Computed values

G0W0 with the Bethe-Salpeter equation (from r2SCAN) gives B1 Li1 O4 Si1 [I-4, no. 82] an energy of the lowest-lying direct excitonic state at the G₀W₀+BSE level of 9.61 eV and a calculated binding energy of the exciton associated with the optical gap of 1.23 eV. r2SCAN predicts that Au1 Cu1 S2 Zn1 [R3m, no. 160] has an E_form of -0.40 eV/atom. r2SCAN+rVV10 predicts that Ga1 O1 P1 Zn1 [P21, no. 4] has an E_form of -0.99 eV/atom. r2SCAN predicts that As6 Ba3 Mn2 Ni4 [I4/mmm, no. 139] has an E_form of -0.82 eV/atom. r2SCAN+U gives B4 Cr2 H3 Li2 O12 [P1, no. 1] (remark: the magnetic order is undecided) a maximum atomic magnetic moment μ_max of 2.35 Bohr magnetons, a magnetization of 0.35 T and an energy by which FM order is favored over the best competing order of 0.0 meV per magnetic atom. r2SCAN+rVV10 gives As3 Au5 Ge2 [Cm, no. 8] a net magnetic moment μ of 0.00 μB/atom. G0W0@HSE06 predicts that Cd12 Na2 S15 [P1, no. 1] (start: HSE06) has a smallest direct quasiparticle gap from G0W0 on top of HSE06 of 2.13 eV and a difference between the lowest direct and fundamental band gaps (E_dir − Eg) from G₀W₀ on top of HSE06 of 0.00 eV. r2SCAN gives Ba1 S5 Sr1 Y2 [Cmcm, no. 63] a density ρ of 3.91 g/cm³, a decomposition energy (negative if stable) of 39 meV per atom and a cohesive energy of 5.43 eV/atom. r2SCAN+U gives Co1 F1 O2 Sr1 [Pnma, no. 62] a density ρ of 5.19 g/cm³ and a decomposition energy (negative if stable) of 35 meV per atom. r2SCAN predicts that the Mn2 N3 Si1 (100) surface [Cmc21, no. 36] has an electron work function of 3.77 eV. Experimentally, SrC2 (I4/mmm) has a volume of 19.09 Å³/atom (diffraction). r2SCAN gives strontium carbide [Pmna, no. 53] a volume of 17.1 Å3/atom. r2SCAN+D4 gives Bi1 Pt1 Sb1 Y2 [P-6m2, no. 187] a volume of 26.7 Å3/atom. r2SCAN+rVV10 predicts that Al1 As4 Mn3 Mo1 [Ama2, no. 40] has a net magnetic moment μ of 1.09 μB/atom. r2SCAN gives Ca2Gd2O5 [C2/m] a volume of 15.7 Å3/atom. r2SCAN predicts that the Ni3 Pd11 Sb2 (001) surface [C2/m, no. 12] has a surface energy of 1.27 J m-2. r2SCAN gives N5 Sc4 Y1 [I4/m, no. 87] an E_form of -2.09 eV/atom. r2SCAN+rVV10 predicts that Co2 Ge2 Mo1 Ti1 [P-42c, no. 112] has a bulk modulus B of 196 GPa. r2SCAN+rVV10 gives Al2 Fe1 Te6 Zn1 [P1, no. 1] a net magnetic moment μ of 0.00 μB/atom. r2SCAN+U predicts that Bi3 O7 W1 [P1, no. 1] has a density ρ of 9.36 g/cm³. r2SCAN+U predicts that Na2NiIn2O5 [R3m] has an E_form of -1.75 eV/atom. r2SCAN+U gives Co1 O4 Zn3 [P3m1, no. 156] a spin-spiral stabilization energy relative to the most stable collinear configuration of 2.2 meV per magnetic atom, a spin-spiral period of 5 angstrom, a canting angle from collinear alignment of the spin spiral's closest spins that rotate relative to each other of 71 deg and a turn angle per unit length of the magnetic spiral of 746 ° per nm. r2SCAN+rVV10 gives Be1 Hf1 Ni1 S4 [P4122, no. 91] a density ρ of 5.12 g/cm³, a decomposition energy (negative if stable) of 92 meV per atom and a cohesive energy of 5.15 eV/atom. r2SCAN gives the C1 Mn6 V3 (110) surface [I4/mmm, no. 139] an electron work function of 4.51 eV. r2SCAN predicts that Ca1 O3 Pd1 [Cmcm, no. 63] has a volume of 11.2 Å3/atom. r2SCAN+rVV10 predicts that Se7 W1 Zr2 [P1, no. 1] has an E_form of -1.07 eV/atom. r2SCAN predicts that Co1 Ru3 [P-6m2, no. 187] has a density ρ of 11.61 g/cm³, a decomposition energy (negative if stable) of 72 meV per atom, a cohesive energy of 5.83 eV/atom and a Fermi-level density of states of 0.91 per eV per atom. PBEsol predicts that Ta2CoB2 [P4/mbm] has a shear modulus μ of 164.3 GPa and a Young modulus of 414 GPa. HSEsol gives La1 Li1 Se2 [R-3m, no. 166] an E_form of -1.93 eV/atom. r2SCAN+U predicts that double perovskite lanthanum nickel manganite [P21/c, no. 14] has a volume of 11.7 Å3/atom. r2SCAN predicts that Ba6 Lu6 O42 Rb8 Sn1 Te7 [R-3, no. 148] has a bulk modulus B of 142 GPa. r2SCAN predicts that Dy2 Mg1 S4 [I-42d, no. 122] (remark: 4f moments left out) has a net magnetic moment μ of 0.00 μB/atom. r2SCAN gives KCuFe2Se4·H2O [P41, no. 76] a net magnetic moment μ of 0.00 μB/atom.